r2SCAN meta-GGA run on B1 C2 Ca1 Tm1 (I4mm, No. 107) finished: ΔH_f = -0.45 eV per atom
DFT-LDA run on Pd4 Rb1 Sr1(111) surface (F-43m, No. 216) finished: E_surf = 0.96 J/m2
r2SCAN+rVV10 run on Cl6 Sn1 Zn1(2-1-12) surface (P312, No. 149) finished: E_surf = 0.23 J/m2
DFT (PBEsol) run on C3 Hf4 Zn2 (R-3m, No. 166) finished: ΔH_f = -0.71 eV per atom
DD-r2SCANH with spin-orbit coupling run on Ca1 Cu2 S2 (P-3m1, No. 164) finished: computed bandgap energy = 2.59 eV
r2SCAN+rVV10 run on Co1 Si3 Th1(100) surface (I4mm, No. 107), treated as non-magnetic finished: E_surf = 1.64 J/m2
r2SCAN+rVV10 run on Bi2 F3 N1 (P-4m2, No. 115) finished: D_calc = 9.15 g/cm3, decomposition energy (negative if stable) = 296 meV/atom, cohesive energy E_c = 3.58 eV per atom
DFT (PBE) run on Pt1 W1(110) surface (P4/mmm, No. 123) finished: E_surf = 2.64 J/m2
r2SCAN meta-GGA run on Cr1 Si1 Ta1(001) surface (Pnma, No. 62) finished: E_surf = 2.92 J/m2
the study of doping limits (r2SCAN+rVV10, against HSE06's band edges) run on sulvanite copper niobium selenide (P-43m, No. 215) finished: p-type doping limit above the VBM = -0.26 eV, n-type doping limit below the CBM = 0.40 eV, min(n-type doping limit below CBM, p-type doping limit above VBM) = -0.26 eV
band alignment in G0W0 (on r2SCAN's bands) run on O4 Pt1 Sn1(11-1) surface (P21/c, No. 14) finished: ionization energy (G0W0) = 7.84 eV, electron affinity χ of the lowest-energy surface from G_0W_0 = 5.23 eV
r2SCAN meta-GGA run on Hf1 K2 O6 Te1 (Fm-3m, No. 225) finished: shallow-donor binding energy in the hydrogenic effective-mass approximation = 33.04 meV, donor Bohr radius = 13.8 Å, static permittivity ε_s in the screened Coulomb potential of a point charge = 15.6
r2SCAN meta-GGA run on Li1 N3 Si2(010) surface (Cmc21, No. 36) finished: E_surf = 2.12 J/m2
VASP (mBJ) run on 1.7 µm of GaP, doped to 1e15 cm⁻³ finished: reverse bias at breakdown = 86.5 V, ionization threshold energy for electrons = 3.45 eV, electron drift velocity at the breakdown field = 0.682 10⁷ cm/s
the study of a defect (r2SCAN, against HSE06's band edges, with one trapped carrier's self-interaction removed) run on Hg1 Mg1 O2 (R-3m, No. 166), Li-on-Mg substitution finished: defect formation energy at mid-gap under the most favorable growth conditions = 1.49 eV
r2SCAN meta-GGA run on Au1 Pd1 Sn2 (Pnnm, No. 58) finished: ΔH_f = -0.32 eV per atom
r2SCAN meta-GGA run on orthorhombic CsCaI3 (Pnma) finished: atomic volume = 46.1 Å^3/atom
r2SCAN+rVV10 run on Cs2 I6 Li1 Rh1 (P-3m1, No. 164) finished: ΔH_f = -1.14 eV per atom
r2SCAN meta-GGA run on ThPoO (P4/nmm) finished: D_calc = 9.70 g/cm3, decomposition energy (negative if stable) = -94 meV/atom, cohesive energy E_c = 6.37 eV per atom
VASP (PBEsol, Makov-Payne) run on HfO2 containing a three-coordinate vacancy with Δμ(O) set to −2 eV finished: thermal depth of the first trapped electron = 1.47 eV, first-electron relaxation energy = 1.08 eV, photoionization energy of the first trapped electron = 2.56 eV, effective correlation energy U_eff = 0.479 eV, E_B = 0.000 eV
r2SCAN meta-GGA run on cubic stannous tungstate finished: D_calc = 6.09 g/cm3, decomposition energy (negative if stable) = 30 meV/atom, cohesive energy E_c = 5.74 eV per atom
r2SCAN meta-GGA run on Ni8 Th3 Y1 (Fmmm, No. 69) finished: atomic volume = 17.8 Å^3/atom
DFT (PBE) run on In1 Lu1(111) surface (P4/mmm, No. 123) finished: E_surf = 1.06 J/m2
r2SCAN+rVV10 run on Cs1 Pt4 Ra1(110) surface (F-43m, No. 216) finished: work function φ = 2.63 eV
Our DFT code (LDA) run on solute Tl in host Cu (T = 250 °C, +0.4 GPa applied) (remark: positive pressure is hydrostatic tension) finished: E_bind(sol–vac) = 0.475 eV, lattice relaxation volume of the solute = 11.8 Å^3, Q (impurity diffusion) = 1.72 eV, solute diffusion coefficient as log₁₀ D (D in cm²/s) = -18.57
r2SCAN meta-GGA run on Sc3CoC4 (Immm), (101) surface, no spin finished: E_surf = 2.27 J/m2
RPBE run on Nb1 P1 S1 (Immm, No. 71), compare: mixture finished: GGA-RPBE atomic volume = 16.68 Å^3/atom, RPBE enthalpy of formation ΔH_f at 0 K = -0.753 eV per atom [expt.: volume = 16.08 Å³/atom (diffraction)]
HSE06 hybrid DFT run on sodium lanthanum oxide (NaLaO2) (I41/amd, No. 141) finished: computed bandgap energy = 4.63 eV
VASP (PBEsol with hybrid band edges) run on cubic GaN doped with magnesium to a concentration of 10^17 cm⁻³ and grown at 700 °C and anion share 1 finished: acceptor level measured from the valence-band edge = 0.127 eV
a hybrid's calculation of manganese's light (HSE06 ΔSCF on r2SCAN+U's structure, scaled to measurement) run on Al1 In1 O4 Zn1 (P2/m, No. 10) finished: Mn⁴⁺ R-line energy = 1.94 eV
DFT (PBE) run on In2 K1 La5 N2(001) surface (Pmma, No. 51), different surface termination finished: E_surf = 0.38 J/m2
r2SCAN meta-GGA run on ThSF2 (Pmmn) finished: D_calc = 7.71 g/cm3, decomposition energy (negative if stable) = -25 meV/atom, cohesive energy E_c = 6.33 eV per atom